DFT results

We ran r2SCAN on AlC3Ta4 MAX phase and found that its bulk modulus is 248 GPa. As measured, AlC3Ta4 (P63/mmc) has a bulk modulus of 261 GPa (powder, anvil cell compression).